First-principles data

SevenNet-0 (machine-learned potential) run on fcc Cu finished: bulk modulus = 143 GPa; vs experimental value: bulk modulus 140 GPa (cold-drawn)
DFT-r2SCAN run on zinc-blende CdSe finished: bulk modulus = 52 GPa; vs experimental value: CdSe (P63mc): bulk modulus 53 GPa
MACE-MPA-0 (machine-learned potential) run on hexagonal Ta2NbN3 [P-6] finished: bulk modulus = 362 GPa
SevenNet-l3i5 (machine-learned potential) run on tetragonal ScVCu2 [P4/mmm] finished: bulk modulus = 126 GPa
MACE-MPA-0 (machine-learned potential) run on rhombohedral WCo3GeSi3 [R3] finished: bulk modulus = 202 GPa
SevenNet-l3i5 (machine-learned potential) run on trigonal Ba2SrNb3O9 [P-3m1] finished: bulk modulus = 168 GPa
revPBE run on L12 MnPt3 finished: bulk modulus = 195 GPa
PBE+D3(BJ) run on GeSSe [P3m1] finished: bulk modulus = 39 GPa
DFT-PBE run on cubic Ni2AgSn [Fm-3m] finished: bulk modulus = 134 GPa
DFT-PBE run on K2S [Fm-3m] finished: bulk modulus = 18 GPa
SevenNet-l3i5 (machine-learned potential) run on rock-salt TiC finished: bulk modulus = 227 GPa; vs experimental value: bulk modulus 242 GPa (NaCl structure, from elastic constants)
DFT-r2SCAN run on trigonal Zn3SSeTe [P3m1] finished: bulk modulus = 62 GPa
rigid-ion Morse (force field) run on orthorhombic Al2SnO5 [Cmcm] finished: bulk modulus = 190 GPa
PET-OMat-S (machine-learned potential) run on CaMgAsCl [Pmm2] finished: bulk modulus = 36 GPa
DFT-PBEsol run on cubic HfPtSi [F-43m] finished: bulk modulus = 176 GPa
PET-OMAD-S (machine-learned potential) run on SnSi7C8 [P3m1] finished: bulk modulus = 200 GPa
MACE-MPA-0 (machine-learned potential) run on monoclinic RhPtNi3Al10 [Pm] finished: bulk modulus = 125 GPa
MACE-MPA-0 (machine-learned potential) run on monoclinic AuNaTe4 [P2/c] (remark: doubtful: it relaxed to a cell whose proportions differ from the given one's by over 8%) finished: bulk modulus = 21 GPa
MACE-MPA-0 (machine-learned potential) run on tetragonal Y2InPb5 [I4/mmm] finished: bulk modulus = 49 GPa
PET-OMat-S (machine-learned potential) run on orthorhombic CrFeBAs [Pmn21] finished: bulk modulus = 155 GPa
r2SCAN+D3(BJ) run on tetragonal YSc2InN4 [I4/mmm] finished: bulk modulus = 196 GPa
PET-MAD-S 1.6+D3(BJ) (machine-learned potential) run on ZrPtS4 [P2/m] finished: bulk modulus = 38 GPa
PET-OMAD-S (machine-learned potential) run on trigonal W3Mo5N8 [P-3m1] finished: bulk modulus = 355 GPa
PET-OMat-S (machine-learned potential) run on Fe3AlO6 [R3] finished: bulk modulus = 197 GPa
DFT-PBE run on cubic HgTe [F-43m] finished: bulk modulus = 34 GPa; vs experimental value: bulk modulus 42.2 GPa (quoted from Landolt-Börnstein)
DFT-PBEsol run on cubic Lu [Fm-3m] finished: bulk modulus = 47 GPa; vs experimental value: Lu (hcp, P63/mmc): bulk modulus 47.6 GPa
PBE+U run on cubic CsMnF3, constrained to the CsCdF3 lattice finished: bulk modulus = 34 GPa
PET-OMat-S (machine-learned potential) run on MnZn6 [Cmmm] finished: bulk modulus = 74 GPa
GFN1-xTB (tight binding) run on cubic Ti4C3N [Pm-3m] finished: bulk modulus = 265 GPa
SevenNet-0 (machine-learned potential) run on orthorhombic TeGeO4 [Cmmm] finished: bulk modulus = 170 GPa
DFT-PBEsol run on rhombohedral Cd2STe [R3m] finished: bulk modulus = 49 GPa
PET-OMat-S (machine-learned potential) run on trigonal MgCd2ZnS4 [P3m1] finished: bulk modulus = 56 GPa